crystal	symmetry	experiment	functional	remark	result
ordered In<sub>0.5</sub>Ga<sub>0.5</sub>Sb	P3m1, trigonal	-	DFT-r2SCAN	doubtful	Voigt–Reuss–Hill shear modulus 25.47 GPa; Young's modulus E in the Hill approximation 64.71 GPa; C11 81.89 GPa; C12 33.58 GPa; C13 22.09 GPa; C33 103.4 GPa
PdNi7Ge4Si4	Pm	-	MACE-MPA-0 (machine-learned potential)	-	Voigt–Reuss–Hill shear modulus 60.31 GPa; Young's modulus E in the Hill approximation 158.8 GPa; Hill-averaged Poisson ratio 0.316
ordered Sr<sub>0.5</sub>Ca<sub>1.5</sub>HgSn	P-4m2, tetragonal	-	PET-MAD-S 1.6 (machine-learned potential)	-	Voigt–Reuss–Hill shear modulus 35.31 GPa; Young's modulus E in the Hill approximation 82.32 GPa; highest Γ-point phonon frequency of the simulation cell 204.2 1/cm; alloy formation enthalpy from the Fm-3m parent compounds Sr<sub>2</sub>HgSn and Ca<sub>2</sub>HgSn 8.497 meV/atom; Hill-averaged Poisson ratio 0.166; longitudinal wave speed c<sub>L</sub> in a polycrystal 3.814 km s⁻¹
rock-salt lead selenide	-	shear modulus 25.3 GPa (300 K, ultrasonic pulse-echo), Young's modulus 66.9 GPa (clausthalite), C11 124 GPa (cubic), C12 19.3 GPa (rock salt, 298 K), C44 15.9 GPa (300 K), Poisson's ratio 0.29 (300 K, ultrasonic pulse-echo)	DFT-PBE	-	Voigt–Reuss–Hill shear modulus 26.50 GPa; Young's modulus E in the Hill approximation 66.80 GPa; C11 112.7 GPa; C12 13.30 GPa; C44 16.92 GPa; Hill-averaged Poisson ratio 0.260